Computed values

PbSnGeTe4, sheet; MS2; theoretical E_gap: 0.00 eV
LiNbSe₃ (R3̄c, rhombohedral), under an applied pressure of 4 GPa; vdW-DF-cx; theoretical E_gap: 0.00 eV
BaPbS₆Ti₂ (P4/mmm, tetragonal); DFT (PBE); theoretical E_gap: 0.00 eV
MgN₂ (I4/mmm, tetragonal); DFT (PBE); theoretical E_gap: 0.00 eV
Hf₂S₂Se₄Zr (Cm, monoclinic), under an applied pressure of 2 GPa; PBE0@PBE; theoretical E_gap: 1.80 eV
GeS₂Sc₂Te₂, 2D form; r2SCAN+rVV10; theoretical E_gap: 0.00 eV
C₂HfSi (P4̄m2, tetragonal), using the MoSiC₂ cell parameters; WC; theoretical E_gap: 0.00 eV
Hf2SSeTe2 (P3m1), P3m1 order with 20% unlike pairs; r2SCAN+rVV10; theoretical E_gap: 0.00 eV
Cd₃Se₃SnTe (P3m1, trigonal); r2SCAN meta-GGA; theoretical E_gap: 0.91 eV
BeMgS₄Zn₂ (R3m, rhombohedral), +2.4% strain along [11̄00], no Poisson relaxation; DFT (PBEsol); theoretical E_gap: 2.51 eV
SSeW (P6̄m2, hexagonal); PBE0; theoretical E_gap: 2.04 eV [experiment: SSeW (P3m1): optical gap 1.89 eV (film, 1 layer, 4 K, reflectance contrast and photoluminescence)]
Cl₃In₄P₃ (P1̄, triclinic), ε_biax = +2% in the (001) plane, all other strains zero; optB88-vdW; theoretical E_gap: 0.00 eV
AlInPSb (Pmm2, orthorhombic), ε_biax = +2% in the (001) plane, all other strains zero; HSE06 hybrid DFT; theoretical E_gap: 0.62 eV
AlB₂Ga₃N₆ (Cm, monoclinic); HSE06 hybrid DFT; theoretical E_gap: 4.09 eV
O₂PbSeTi (P4/mmm, tetragonal); SCAN (remark: doubtful: the gap is so narrow that the bands may be crossed or inverted); theoretical E_gap: 0.09 eV
YTaBr2Cl6 (P1), +0.5% uniaxial strain along [001]; DFT (PBE); theoretical E_gap: 1.57 eV
GeO₄Sn (Cmmm, orthorhombic); GW (G0W0 from PBEsol); theoretical E_gap: 2.13 eV
zinc-blende gallium monoarsenide, uniaxially strained by +2% along [110]; PBEsol0 (remark: doubtful: the step to a band edge, which was taken from another method's bands, may not hold here); theoretical E_gap: 1.31 eV [experiment: unstrained GaAs (cubic, F-43m): band gap 1.42 eV (direct)]
thallium arsenic selenide (Tl₃AsSe₃) (R3m, rhombohedral), sheared by +1.5% between the [11̄00] and [112̄0] axes; DFT (PBEsol); theoretical E_gap: 0.42 eV [experiment: unstrained Tl3AsSe3 (R3m): band gap 1.3 eV]
HfN₄O₂Si₂Ti (P1, triclinic); LDA+U; theoretical E_gap: 2.55 eV
lithium fluoride (LiF) (Fm3̄m, cubic); SCAN; theoretical E_gap: 10.07 eV [experiment: band gap 13.6 eV (NaCl structure)]
Nb₃Se₇TeW (P3m1, trigonal); GFN1-xTB (tight binding); theoretical E_gap: 0.00 eV
BaHf₂O₆Sr (P4/mmm, tetragonal), using the BaSrTi₂O₆ cell parameters; DFT (PBEsol); theoretical E_gap: 3.77 eV
anhydrous magnesium sulfate (MgSO₄) (Cmcm, orthorhombic), sheared by +5.4% between the [010] and [100] axes; PBE+D3(BJ); theoretical E_gap: 5.41 eV
CaO₄Zn₃ (I4̄2m, tetragonal), uniaxially strained by +1% along [100]; HSE06@PBE; theoretical E_gap: 3.14 eV
AlGaO₃ (Cm, monoclinic), under biaxial strain of -0.75% in the (100) plane; PBE0@PBE; theoretical E_gap: 5.78 eV [experiment: AlGaO3 (alloy, R-3c): band gap 6.45 eV (film, XPS energy-loss onset)]
2H β-gallium monoselenide; GW (G0W0 from PBEsol) (remark: doubtful: the step to a band edge, which was taken from another method's bands, may not hold here); theoretical E_gap: 1.62 eV [experiment: band gap 2.0 eV]
zinc(II) sulfate (ZnSO₄) (F4̄3m, cubic); GW (G0W0 from PBEsol); theoretical E_gap: 7.98 eV
Na₂NbO₆Ta (R3, rhombohedral); GW (G0W0 from PBE); theoretical E_gap: 4.10 eV
Si₃Sn (R3m, rhombohedral), uniaxially strained by +0.5% along [112̄0]; HSE06 hybrid DFT; theoretical E_gap: 0.62 eV
GeSi₃ (Pmn2₁, orthorhombic); PBE0@PBE; theoretical E_gap: 1.57 eV
Ba₂NbO₆Ti (P4/mmm, tetragonal), under biaxial strain of +1% in the (110) plane; DFT (PBEsol); theoretical E_gap: 0.00 eV